Computed values

* YSbO₄ (P2₁/c): r2SCAN+D3(BJ) volume 12.9 Å³/atom
* BaAu2Ni (R-3m): HSE12s+SOC density of states within about 0.2 eV of the Fermi level 0.490 states/eV per atom, mean Fermi velocity 3.215 10⁵ m/s
* MgAgInAl (Cm), cell parameters taken from MgAgInGa: DFT-HSE06 calculated band gap 0.00 eV
* CuAlS2 (P-4m2): DFT-PBEsol volume 18.0 Å³/atom [experimental value: CuAlS2 (I-42d): volume = 18.57 Å³/atom (diffraction)]
* Cu₂ZnSiO₄ (I4̄): DFT-r2SCAN lowest optical phonon at the zone centre (negative if imaginary) -107.3 cm⁻¹
* Al₈P₄As₃Sb (P3m1): DFT-r2SCAN formation energy -0.60 eV/atom
* PdIn (P6₃/mmc), cell parameters taken from AuIn: MS2 density of states within about 0.2 eV of the Fermi level 0.394 states/eV per atom, mean Fermi velocity 8.416 10⁵ m/s
* Ca₃Mg₃N₄ (C2): MACE-MPA-0+D3(BJ) (machine-learned potential) (remark: doubtful: the cell and its end members may not have kept one structure) energy of mixing from Ca3N2 and Mg3N2 in the R-3c structure 60.96 meV/atom
* As₂Sb₂S₃Se₃ (R3m): DFT (LDA) volume 22.2 Å³/atom
* ordered Ga₀.₅Al₀.₅N (P4/mmm), biaxial ε∥ = +2%, (100) plane: PET-MAD-S 1.6 (machine-learned potential) volume 9.1 Å³/atom
* Li₂HgGeS₂Se₂ (C2): DFT-r2SCAN mean distance from the Li site to its 4 nearest neighbours 2.467 Å
* SrCuSb (P6̄m2): DFT (LDA) bulk modulus 61 GPa
* BaMgTe₂ (R3m): DFT (LDA) (remark: doubtful) electron effective mass 0.69 m_e
* AcCuSO₆ (P312): SevenNet-l3i5+D3(BJ) (machine-learned potential) lowest optical phonon at the zone centre (negative if imaginary) 85.70 cm⁻¹
* CuTeF₆ (Fm3̄m): DFT-PBEsol formation energy -1.83 eV/atom
* ordered Ta₀.₅Nb₀.₅Co₅ (C2/m): SevenNet-l3i5 (machine-learned potential) transverse speed of sound in a polycrystal 2.563 km/s, elastic Debye temperature 376.9 K
* corundum-type Ti₂O₃ (R3̄c): SCAN+rVV10 formation energy -3.29 eV/atom [experimental value: formation enthalpy = -367 kcal/mol (corundum)]
* Ca₂LuWO₆ (C2/m), cell parameters taken from Sr₂LuWO₆: DFT-PBEsol lowest optical phonon at the zone centre (negative if imaginary) 81.23 cm⁻¹
* Ta₃ZrW₂ (P4/mmm), cell parameters taken from Ta₃NbW₂: DFT-HSE06 (remark: without LO-TO splitting) highest zone-center phonon 206 cm-1
* 2H-NbSe₂: mBEEF density of states within about 0.2 eV of the Fermi level 0.919 states/eV per atom
* LiCu₂AsS₄ (I4̄2m): DFT-HSE06 calculated band gap 1.95 eV
* SbOCl (P4/nmm): r2SCAN+D3(BJ) volume 17.6 Å³/atom [experimental value: SbOCl (P21/c): volume = 22.66 Å³/atom (diffraction)]
* D019 MoIr₃: HISS volume 14.0 Å³/atom [experimental value: volume = 14.29 Å³/atom (diffraction)]
* Ti₄CN₃ (Pmmm): optB88-vdW volume 9.7 Å³/atom
* Zr₃Rh (Pm3̄n): DFT-r2SCAN volume 19.9 Å³/atom
* ordered GaTe₀.₅Se₀.₅ (P6̄m2): r2SCAN+D3(BJ) volume 27.4 Å³/atom
* InAl3P4 (P-4m2), at 2 GPa: PET-OMat-S+D3(BJ) (machine-learned potential) mean lattice thermal conductivity at 300 K 26.20 W/(m K), lattice thermal conductivity across the c axis at 300 K 31.48 W/(m K), lattice thermal conductivity along the c axis at 300 K 15.64 W/(m K), mean lattice thermal conductivity at 300 K with a single isotope of each element 26.25 W/(m K)
* chalcopyrite AgGaTe₂, biaxial ε∥ = +3%, (110) plane: DFT-HSE06 strain normal to the (110) plane -2.211 %
* Mg₂V₂O₇ (P1̄), (010)-plane biaxial strain: -3%, cell clamped out of plane: DD-r2SCANH calculated smallest direct gap 5.388 eV
* CaMgSe₂ (P4/mmm): MACE-MPA-0 (machine-learned potential) formation energy -1.59 eV/atom
* SnSiO4 (Pnc2): SevenNet-0+D3(BJ) (machine-learned potential) formation energy -2.14 eV/atom
* La₂ZnNiSb₂ (P6̄m2): PET-OMat-S (machine-learned potential) lowest optical phonon at the zone centre (negative if imaginary) -54.34 cm⁻¹